DFT results

Task: estimate the DFT-PBE result for ZnSnO3 (R-3) (on the lattice of ZnGeO3).
Answer: elastic modulus C33 317.7 GPa and elastic modulus C44 59.15 GPa

In experiments on HfO2 (phase not stated), the Poisson's ratio is 0.2.
Task: estimate the DFT-r2SCAN result for tetragonal HfO2.
Answer: elastic modulus C33 334.6 GPa, elastic modulus C44 23.17 GPa and Voigt-Reuss-Hill Poisson ratio ν_VRH 0.346

Q: What does DFT-PBEsol give for KPb2PCl2 (P-6m2, hexagonal)?
A: The elastic modulus C33 is 67.53 GPa and the elastic modulus C44 is 19.39 GPa.

Measurements on LiCoO2 (R-3m) find a Poisson's ratio of 0.24 (pulse-echo ultrasound), a longitudinal speed of sound of 6.961 km/s (polycrystal, 95% dense, ultrasonic pulse-echo) and a transverse speed of sound of 4.088 km/s (polycrystal, 95% dense, ultrasonic pulse-echo).
Q: What does DFT-PBEsol give for layered LiCoO2?
A: The elastic modulus C33 is 225.7 GPa, the elastic modulus C44 is 62.99 GPa, the Voigt-Reuss-Hill Poisson ratio ν_VRH is 0.259, the longitudinal acoustic velocity (polycrystalline average) is 7.417 km/s, the transverse wave speed cT in a polycrystalline solid is 4.230 km/s and the θD from elastic constants is 703.0 K.

Task: estimate the DFT-r2SCAN result for BaCd2P2 (P-3m1).
Answer: elastic modulus C33 99.66 GPa, elastic modulus C44 32.05 GPa, Voigt-Reuss-Hill Poisson ratio ν_VRH 0.242, longitudinal acoustic velocity (polycrystalline average) 4.330 km/s, transverse wave speed cT in a polycrystalline solid 2.525 km/s and θD from elastic constants 282.3 K

In experiments on AlAs (F-43m), the longitudinal speed of sound is 5.7 km/s (approximate, derived from GaAs/AlAs superlattice line frequencies with elastic model, along growth axis, Raman folded acoustic phonons). In experiments on AlAs (sphalerite, F-43m), the microindentation hardness is 500 kgf/mm², or 4.9 GPa (50 g load). In experiments on AlAs (zincblende, F-43m), the Poisson's ratio is 0.3.
Q: What does PBE+D3(BJ) give for wurtzite AlAs (P63mc)?
A: The elastic modulus C33 is 151.4 GPa, the elastic modulus C44 is 32.24 GPa, the Voigt-Reuss-Hill Poisson ratio ν_VRH is 0.268, the Vickers hardness HV from an empirical formula is 6.005 GPa, the longitudinal acoustic velocity (polycrystalline average) is 5.816 km/s and the transverse wave speed cT in a polycrystalline solid is 3.276 km/s.

Q: What does DFT-PBE give for HfTiSi2O8 (I-4m2, tetragonal)?
A: The elastic modulus C33 is 434.1 GPa and the elastic modulus C44 is 103.3 GPa.

Task: estimate the DFT-r2SCAN result for GaAl2Sb3 (P3m1, trigonal).
Answer: elastic modulus C33 111.6 GPa, elastic modulus C44 29.24 GPa, Voigt-Reuss-Hill Poisson ratio ν_VRH 0.251, Vickers hardness HV from an empirical formula 4.957 GPa, longitudinal acoustic velocity (polycrystalline average) 4.626 km/s and transverse wave speed cT in a polycrystalline solid 2.668 km/s

Q: What does rVV10 give for ordered Mo0.5W0.5Te2 (P-6m2, hexagonal)?
A: The elastic modulus C33 is 50.43 GPa, the elastic modulus C44 is 16.86 GPa and the Voigt-Reuss-Hill Poisson ratio ν_VRH is 0.221.

Q: What does DFT (LDA) give for ScInO3 (R3c, rhombohedral)?
A: The elastic modulus C33 is 240.8 GPa, the elastic modulus C44 is 75.29 GPa, the Voigt-Reuss-Hill Poisson ratio ν_VRH is 0.327, the longitudinal acoustic velocity (polycrystalline average) is 7.038 km/s, the transverse wave speed cT in a polycrystalline solid is 3.570 km/s and the θD from elastic constants is 522.0 K.

Task: estimate the PBE+D3(BJ) result for Ba3Si (P6_3/mcm, hexagonal).
Answer: elastic modulus C33 12.22 GPa and elastic modulus C44 3.35 GPa

Q: What does DFT-PBEsol give for GePb4 (R-3m, rhombohedral)?
A: The elastic modulus C33 is 50.24 GPa and the elastic modulus C44 is 10.28 GPa.

Task: estimate the DFT-PBEsol result for Li3As (P6_3/mmc, hexagonal) (lattice fixed to that of Li3Sb).
Answer: elastic modulus C33 51.33 GPa, elastic modulus C44 14.47 GPa, Voigt-Reuss-Hill Poisson ratio ν_VRH 0.094, longitudinal acoustic velocity (polycrystalline average) 4.299 km/s, transverse wave speed cT in a polycrystalline solid 2.878 km/s and θD from elastic constants 347.8 K

Task: estimate the optB88-vdW result for ZrSSe (P3m1, trigonal).
Answer: elastic modulus C33 40.70 GPa, elastic modulus C44 10.96 GPa and Voigt-Reuss-Hill Poisson ratio ν_VRH 0.231

Task: estimate the DFT-PBE result for ordered AlAs0.5P0.5 (P3m1, trigonal).
Answer: elastic modulus C33 154.5 GPa, elastic modulus C44 34.44 GPa, Voigt-Reuss-Hill Poisson ratio ν_VRH 0.263, Vickers hardness HV from an empirical formula 6.338 GPa, longitudinal acoustic velocity (polycrystalline average) 6.602 km/s and transverse wave speed cT in a polycrystalline solid 3.743 km/s

Q: What does DFT-r2SCAN give for Nb3Te4 (P6_3/m, hexagonal)?
A: The elastic modulus C33 is 130.7 GPa, the elastic modulus C44 is 54.65 GPa, the Voigt-Reuss-Hill Poisson ratio ν_VRH is 0.242, the longitudinal acoustic velocity (polycrystalline average) is 3.988 km/s, the transverse wave speed cT in a polycrystalline solid is 2.327 km/s and the θD from elastic constants is 257.8 K.

Q: What does DFT-PBEsol give for InAlO3 (P6_3/mmc, hexagonal) (lattice fixed to that of InGaO3)?
A: The elastic modulus C33 is 255.1 GPa, the elastic modulus C44 is 103.8 GPa, the Voigt-Reuss-Hill Poisson ratio ν_VRH is 0.268, the longitudinal acoustic velocity (polycrystalline average) is 6.971 km/s, the transverse wave speed cT in a polycrystalline solid is 3.925 km/s and the θD from elastic constants is 574.7 K.

Task: estimate the GFN1-xTB (tight binding) result for GeSi3C (R3m).
Answer: elastic modulus C33 215.6 GPa and elastic modulus C44 40.04 GPa

Task: estimate the DFT-PBE result for WSe3 (P6/mmm, hexagonal).
Answer: elastic modulus C33 148.2 GPa and elastic modulus C44 13.34 GPa

Task: estimate the DFT-PBEsol result for Sc2InAlN4 (P4/mmm, tetragonal) (lattice fixed to that of Sc2GaAlN4).
Answer: elastic modulus C33 479.2 GPa, elastic modulus C44 160.9 GPa, Voigt-Reuss-Hill Poisson ratio ν_VRH 0.243, longitudinal acoustic velocity (polycrystalline average) 9.294 km/s, transverse wave speed cT in a polycrystalline solid 5.415 km/s and θD from elastic constants 824.5 K

Q: What does PBE+D3(BJ) give for ReSSe (P-6m2, hexagonal)?
A: The elastic modulus C33 is 72.28 GPa and the elastic modulus C44 is 25.63 GPa.

In experiments on GaN (P63mc), the C33 is 398 GPa (wurtzite, single crystal, bulk), the C44 is 105 GPa (wurtzite), the Poisson's ratio is 0.183 (298 K), the microindentation hardness is 10.2 GPa (wurtzite), the longitudinal speed of sound is 7.799 km/s (single crystal, average of measured single-crystal elastic constants) and the transverse speed of sound is 4.44 km/s (from the single-crystal elastic constants).
Q: What does DFT-PBEsol give for wurtzite GaN (P6_3mc, hexagonal)?
A: The elastic modulus C33 is 383.3 GPa, the elastic modulus C44 is 92.11 GPa, the Voigt-Reuss-Hill Poisson ratio ν_VRH is 0.259, the Vickers hardness HV from an empirical formula is 16.34 GPa, the longitudinal acoustic velocity (polycrystalline average) is 7.374 km/s and the transverse wave speed cT in a polycrystalline solid is 4.205 km/s.

Q: What does DFT-PBE give for PdNiSi4 (R-3m, rhombohedral)?
A: The elastic modulus C33 is 168.9 GPa, the elastic modulus C44 is 22.92 GPa, the Voigt-Reuss-Hill Poisson ratio ν_VRH is 0.419, the longitudinal acoustic velocity (polycrystalline average) is 5.647 km/s, the transverse wave speed cT in a polycrystalline solid is 2.113 km/s and the θD from elastic constants is 289.5 K.

Q: What does DFT-PBEsol give for AlNO4 (I-4, tetragonal)?
A: The elastic modulus C33 is 65.77 GPa and the elastic modulus C44 is 33.12 GPa.